Within r2SCAN, BaAgP₇ (P2₁, no. 4) is found to have a ρ of 3.31 g/cm3, a ΔE vs. competing phases of 51 meV per atom and a cohesive energy E_c of 3.54 eV per atom.

Within r2SCAN, PuF₄ (Ccc2, no. 37) is found to have an E_form of -3.90 eV per atom. As measured, PuF4 (C2/c) has a formation enthalpy of -424 kcal/mol (298 K).

Within r2SCAN, Sr₂Mn₅As₄F₂ (P4̄m2, no. 115) is found to have a ρ of 5.06 g/cm3 and a cohesive energy E_c of 4.06 eV per atom.

Within GW (G0W0@r²SCAN), β-Ca₃N₂ is found to have a theoretical bandgap energy of 1.86 eV. As measured, Ca3N2 (α, anti-bixbyite, Ia-3) has a band gap of 1.55 eV.

Within r²SCAN+rVV10, Na₃SbSe₄ (P4̄3m, no. 215) is found to have an E_form of -0.76 eV per atom.

Within r2SCAN, Li4Nb3O6F3 (P-62m) (no spin) is found to have a ρ of 4.31 g/cm3 and a cohesive energy E_c of 5.60 eV per atom.

Within HSE06, MgAl₂S₄ (I4̄, no. 82) is found to have a theoretical bandgap energy of 4.47 eV. Experimentally, MgAl2S4 (Pnma) has an optical gap of 4.33 eV (at 13 K, by optical absorption, on a single crystal).

Within PBE, Na3TaS4 (Cmc21) is found to have a net spin moment of 0.00 μB/atom.